We ran r2SCAN+rVV10 on NaLaSn2S4 (I-4m2) and found that its volume is 24.5 Å³/atom.

We ran r2SCAN+rVV10 on RbI$_2$O$_5$F (Pc) and found that its volume is 19.0 Å³/atom.

We ran r2SCAN on ordered PdHg$_{0.5}$Zn$_{0.5}$ (P4/mmm) and found that its volume is 15.7 Å³/atom.

When Be$_4$NiLa (P$\bar{6}$m2) is calculated with r2SCAN+rVV10, the volume is 13.1 Å³/atom.

When CuKTe$_2$ (P4/nmm) is calculated with r2SCAN+rVV10, the volume is 28.7 Å³/atom.

When HgAsO$_3$ (P6$_3$/mcm) is calculated with r2SCAN+rVV10, the volume is 15.6 Å³/atom.

We ran PBE on Nb$_3$Sc$_2$ (I4/mmm) and found that its volume is 20.3 Å³/atom.

We ran r2SCAN on La$_3$LiO$_2$N$_2$ (Cm) and found that its volume is 17.2 Å³/atom.

We ran r2SCAN on LiPt6Sb (Fm-3m) and found that its volume is 15.5 Å³/atom.

We ran vdW-DF-cx on TmOI (P4/nmm) and found that its volume is 22.4 Å³/atom. In experiments on it, the volume is 23.08 Å³/atom (diffraction).

We ran rev-vdW-DF2 on MgIBr (R3m) and found that its volume is 30.6 Å³/atom.

We ran r2SCAN+rVV10 on BiYTe (P4/nmm) and found that its volume is 29.5 Å³/atom.